{"compound": "GeSnO4", "space_group": "Cmmm", "system": "In substituting for Ge, 1 in 4", "method": "GGA-PBEsol", "unit-cell edge length a [Å]": 6.598, "b [Å]": 6.621, "lattice parameter c [Å]": 3.107, "average bond length at the dopant site (6 nearest neighbors) [Å]": 2.130, "relative change in mean atomic volume [%]": 4.812}
{"compound": "orthorhombic Ga4PAs3", "space_group": "Amm2", "system": "selenium dopant on a phosphorus site, 1/4 substitution", "method": "GGA-PBE", "unit-cell edge length a [Å]": 4.063, "b [Å]": 8.088, "lattice parameter c [Å]": 11.44, "average bond length at the dopant site (4 nearest neighbors) [Å]": 2.601, "relative change in mean atomic volume [%]": 2.324}
{"compound": "orthorhombic Ni3GeSi2", "space_group": "Pmmn", "method": "GGA-PBE", "unit-cell edge length a [Å]": 3.153, "b [Å]": 9.843, "lattice parameter c [Å]": 4.753, "ρ [g/cm^3]": 6.865, "average nearest-neighbor distance [Å]": 2.364, "minimum distance between any two atoms [Å]": 2.361}
{"compound": "AuGaGeTe4", "space_group": "I-4", "method": "GGA-PBE", "unit-cell edge length a [Å]": 6.122, "lattice parameter c [Å]": 11.90}
{"compound": "MoO3-II", "space_group": "P21/m", "method": "rev-vdW-DF2", "unit-cell edge length a [Å]": 3.902, "b [Å]": 3.703, "lattice parameter c [Å]": 7.263, "β angle of the conventional unit cell [degrees]": 103.4, "measured": "a = 3.954, b = 3.687, c = 7.095 Å (on the paper's own axes)"}
{"compound": "trigonal SnGe3Si8", "space_group": "P3m1", "method": "GGA-PBEsol", "unit-cell edge length a [Å]": 3.928, "lattice parameter c [Å]": 19.54}
{"compound": "trigonal MoWS2Se2", "space_group": "P3m1", "method": "rev-vdW-DF2", "unit-cell edge length a [Å]": 3.234, "lattice parameter c [Å]": 12.73}
{"compound": "orthorhombic In2ZnMg3", "space_group": "Amm2", "method": "r²SCAN", "unit-cell edge length a [Å]": 4.726, "b [Å]": 3.280, "lattice parameter c [Å]": 5.595, "ρ [g/cm^3]": 4.695, "average nearest-neighbor distance [Å]": 2.993, "mean In–neighbor distance (12 nearest neighbors) [Å]": 3.150}
{"compound": "trigonal TiZrHfSe6", "space_group": "P3m1", "system": "bromine dopant on a selenium site (site 5 of 6), 16.7% Br-doped", "method": "PBE+D3(BJ)", "unit-cell edge length a [Å]": 3.619, "lattice parameter c [Å]": 18.23, "average bond length at the dopant site (3 nearest neighbors) [Å]": 2.749, "relative change in mean atomic volume [%]": 0.054}
{"compound": "Si3C5", "space_group": "P-43m", "system": "B substituting for Si, 1 in 12", "method": "GGA-PBE", "unit-cell edge length a [Å]": 4.171, "average bond length at the dopant site (4 nearest neighbors) [Å]": 1.725, "relative change in mean atomic volume [%]": -2.561}
{"compound": "trigonal Li2RbH3", "space_group": "P-3m1", "system": "cadmium dopant on a lithium site, 1/8 substitution", "method": "r²SCAN", "unit-cell edge length a [Å]": 3.332, "lattice parameter c [Å]": 8.539}
{"compound": "Cd4SSe3", "space_group": "R3m", "method": "GGA-PBEsol", "unit-cell edge length a [Å]": 4.260, "lattice parameter c [Å]": 41.77}